When MnCo3B4 (space group Pm) is calculated with r2SCAN, the net magnetic moment μ is 0.28 μ_B/atom. In experiments on Co0.75Mn0.25B (alloy, Pnma), the saturation moment per atom is 0.2646 μB (VSM).
We ran a learned potential, quasi-harmonic to first order, on a structure that the potential relaxed and DFT didn't on Al2TeO6 (space group P42/mnm) and found that its thermal expansion coefficient along the c axis at room temperature from a machine-learned potential is 3.7 ppm/°C.